Simulation summary

DFT-PBE predicts that Mn2FeZnC [P4/mmm] has a density of states N(E) averaged over approximately EF ± 0.2 eV of 0.725 states/eV per atom, a degree of spin polarisation around EF of -66.87 % and a maximum site-projected spin moment of 2.396 μ_B. DFT (LDA) predicts that Re4Se5Te3 [P3m1] (remark: doubtful) has a maximum site-projected spin moment of 0.001 μ_B. GFN1-xTB (tight binding) gives CuAu-ordered GaInP2 a cell volume per atom of 24.1 Å^3/atom. PBE+D3(BJ) predicts that SnGeP2 [R3m] has a C11 of 94.22 GPa, a C12 of 18.93 GPa, a C13 of 3.35 GPa, a C33 of 31.89 GPa and a C44 of -8.03 GPa. HSE06@PBE predicts that a sheet of Ge4NH4Cl (remark: doubtful) has an electron affinity χ of 2.98 eV. DFT (LDA) predicts that Pd2Ni2GeSi3 [Pm] (on the lattice of Pt2Pd2GeSi3) has a density of states N(E) averaged over approximately EF ± 0.2 eV of 0.338 states/eV per atom. PBE0@PBE gives intermetallic SrMg2Bi2 [P-3m1] (-2.4% uniaxial strain along [11-20]) a computed bandgap energy of 1.70 eV. rev-vdW-DF2 gives intermetallic TiTaAl6 [Cmmm] (+3% biaxial strain in the (010) plane) a density of states N(E) averaged over approximately EF ± 0.2 eV of 0.353 states/eV per atom. DFT-PBE gives rock-salt scandium antimonide a D(EF) of 0.174 states/eV per atom, a ⟨vF⟩ of 6.552 10⁵ m/s, a G_VRH of 34.97 GPa, an E_VRH of 89.23 GPa, a C11 of 151.6 GPa and a C12 of 23.63 GPa. DFT-PBEsol predicts that 4H-germanium carbide (started as P63mc (form 2)) has a G_VRH of 152.6 GPa, an E_VRH of 359.4 GPa, an energy relative to the P3m1 phase of -0.73 meV per atom, a νH of 0.178 and a theoretical Vickers hardness (Hv, empirical model) of 23.04 GPa. HSEsol gives SiWO5 [I4mm] (at 3 GPa) a computed minimum vertical band gap of 3.059 eV. DFT-PBEsol predicts that rock-salt hafnium carbide (-2% uniaxial strain along [001]) has a lowest optical phonon frequency at Γ (imaginary shown as negative) of 435.4 1/cm. PET-OMat-S (machine-learned potential) gives TiZrGe2Si2 [F222] (+1.5% biaxial strain in the (001) plane, other dimensions held) a strain energy per atom of 5.634 meV per atom and an avg. in-plane stress (+ = tension) of 3.542 GPa. MACE-MPA-0 (machine-learned potential) gives Sr2TiRuS6 [I4/m] a lowest optical phonon frequency at Γ (imaginary shown as negative) of -161.6 1/cm. PET-MAD-S 1.6 (machine-learned potential) gives RuAs4 (ruthenium arsenide) [P2_1/c] (+2% biaxial strain in the (100) plane, other dimensions held) a strain energy per atom of 13.17 meV per atom and an avg. in-plane stress (+ = tension) of 5.259 GPa. DFT-PBE predicts that BaSrMn2O6 [P-6m2] (remark: not the ground state) has a cell volume per atom of 13.5 Å^3/atom. DFT-PBEsol predicts that Ba2TiZrO6 [P4/mmm] has a volumetric mass density of 6.168 g/cm3, a mean nearest-neighbour distance of 2.175 Å, a lattice parameter a of 4.106 Å, a c-axis lattice parameter of 8.141 Å and an average distance from the Ti site to its 6 nearest neighbors of 2.015 Å. DFT-PBE predicts that Ga2PAs [P2_13] (on the lattice of In2PAs) has a mean nearest-neighbour distance of 2.455 Å and an average distance from the Ga site to its 4 nearest neighbors of 2.640 Å. WC gives cubic strontium zirconate a cell volume per atom of 14.1 Å^3/atom. Measurements on SrZrO3 (Pnma) find a volume of 13.79 Å³/atom (diffraction). DFT-PBE gives TiBaO2S [P4/mmm] a hole conductivity effective mass (directional harmonic mean) of 0.584 m_0. TPSS predicts that Ba2OsAlO6 [Fm-3m] (remark: not the ground state) has a cell volume per atom of 12.5 Å^3/atom. DFT-PBEsol gives a 2D form of thallium gallium telluride (+1.5% uniaxial strain in its plane, at right angles to a shortest lattice vector) (remark: doubtful) an electron affinity χ of 4.16 eV. DFT (r2SCAN) gives WGeSi [Amm2] (-1% uniaxial strain along [010]) a strain energy per atom of 1.957 meV per atom and a longitudinal stress in uniaxial tension (+) or compression (−) of -4.357 GPa. PBE+D3(BJ) predicts that HfZrI8 (hafnium zirconium iodide) [P2] has an E_f of -1.25 eV atom⁻¹. PBE+D3 predicts that In2SeS [P-6m2] has an electron effective mass of 0.09 m_0. optB88-vdW predicts that TaNbS4 [P-3m1] (+2.4% uniaxial strain along [1-100], other dimensions held) has a computed bandgap energy of 0.00 eV. DFT-PBEsol predicts that Sc3Al2N5 (scandium aluminum nitride) [I4/mmm] has a cell volume per atom of 10.2 Å^3/atom. PBE0@PBE gives BaSrZr2O6 (barium strontium zirconium oxide) [P4/mmm] a computed bandgap energy of 5.77 eV. MACE-MPA-0 (machine-learned potential) predicts that CdHgSTe [R3m] has an E_f of -0.30 eV atom⁻¹. GW (G₀W₀@LDA) predicts that ZrSnO4 (zirconium tin oxide) [Cmmm] (-3% biaxial strain in the (010) plane) has a computed minimum vertical band gap of 4.450 eV. DFT (r2SCAN) gives HfZr3S8 [Pm] a computed bandgap energy of 1.31 eV. DFT-PBE gives Mg3Zn3W2N8 (magnesium zinc tungsten nitride) [Pm] a hole conductivity effective mass (directional harmonic mean) of 1.389 m_0.